First-principles data

Experimentally, MgGeN2 (Pna21) has a band gap of 4.28 eV (film, optical transmittance).
Q: What does HSE06 give for wurtzite-derived MgGeN2?
A: The computed min. direct gap is 4.14 eV and the computed band gap in the presence of spin-orbit coupling is 4.14 eV.

Experimentally, SiO2 (P42/mnm) has an optical gap of 8.75 eV (single crystal, 290 K, optical absorption threshold).
Task: estimate the HSE06 result for coesite (SiO2) (C2/c).
Answer: computed min. direct gap 7.90 eV

Q: What does r2SCAN give for Ca2Lu2TaN5 (C2)?
A: The computed min. direct gap is 1.74 eV.

Task: estimate the HSEsol result for GaSI7 (Pc).
Answer: computed min. direct gap 2.46 eV, computed band gap in the presence of spin-orbit coupling 2.26 eV, density 4.29 g/cc and E_hull (compound itself excluded from the hull) 24 meV/atom